{"compound": "sodium iron oxide (Na4Fe5O10)", "space_group": "P-1", "method": "r²SCAN+U", "volume [Å³ per atom]": 11}
{"compound": "ordered In0.5Ga0.5S", "space_group": "I4/mcm", "method": "r²SCAN+rVV10", "volume [Å³ per atom]": 23}
{"compound": "sodium perrhenate", "space_group": "I41/amd", "method": "r²SCAN", "volume [Å³ per atom]": 15}
{"compound": "titanium vanadium boride (TiV2B)", "space_group": "Cmcm", "method": "PBE", "volume [Å³ per atom]": 12}
{"compound": "titanium rhodium nitride (Ti3RhN)", "space_group": "Cmcm", "method": "PBEsol", "volume [Å³ per atom]": 13}
{"compound": "BaAuBr", "space_group": "Pnma", "method": "r²SCAN+rVV10", "volume [Å³ per atom]": 30}
{"compound": "magnesium manganese cobalt phosphide (MgMn3Co3P4)", "space_group": "P-6m2", "method": "PBE", "volume [Å³ per atom]": 12}
{"compound": "copper tantalum fluoride (CuTaF6)", "space_group": "I4/m", "method": "r²SCAN", "volume [Å³ per atom]": 16}
{"compound": "MgFeGe", "space_group": "P4/nmm", "system": "no spin", "method": "r²SCAN", "volume [Å³ per atom]": 15}
{"compound": "akimotoite (magnesium metasilicate)", "space_group": "R-3", "experiment": "volume = 8.75 Å³/atom (diffraction)", "method": "r²SCAN+U", "volume [Å³ per atom]": 9}
{"compound": "barium iridium oxide (Ba3Ir2O9)", "space_group": "R-3m", "method": "PBE", "volume [Å³ per atom]": 14}
{"compound": "potassium gold chloride (KAuCl2)", "space_group": "I4/mcm", "method": "r²SCAN", "volume [Å³ per atom]": 28}
{"compound": "lead gold fluoride (PbAuF8)", "space_group": "C2/m", "method": "r²SCAN", "volume [Å³ per atom]": 15}
{"compound": "Ge3Mo4Se11", "space_group": "P3", "method": "r²SCAN+D4", "volume [Å³ per atom]": 24}
{"compound": "Ir3Se3BrCl2", "space_group": "P-1", "method": "r²SCAN+rVV10", "volume [Å³ per atom]": 22}
{"compound": "PbMgOCl2", "space_group": "C2/m", "method": "r²SCAN", "volume [Å³ per atom]": 20}